First-principles data

Crystal, Symmetry, System, Method, Remark, Result, measured
Rb2V4O9, No. 84, -, PBE+U, -, cell length a 5.789 Å; cell parameter along the c axis 15.21 Å, -
ordered FeSe0.5Te0.5, No. 59, -2.4% uniaxial strain along [001], PBEsol, -, cell length a 3.902 Å; lattice parameter b 4.960 Å; cell parameter along the c axis 6.512 Å; mass density 8.385 g/cm³; avg. NN distance rNN 2.460 Å; min. Se–1NN distance 2.414 Å, -
LiCl (lithium chloride), No. 186, +4.5% shear strain between [0001] and [11-20], PBE+D3, without LO-TO splitting, highest Γ-point phonon frequency 385 cm^-1, "LiCl (Fm-3m): highest zone-centre phonon = 201 cm⁻¹ (film, far-infrared transmission)"
Sn3SiSe8, P-3m1, -2.25% biaxial strain in the (0001) plane, PET-MAD-S 1.6+D3(BJ) (machine-learned potential), -, E(ε) − E(0) 11.48 meV/atom; direction-averaged in-plane stress σip (positive for tension) -3.400 GPa, -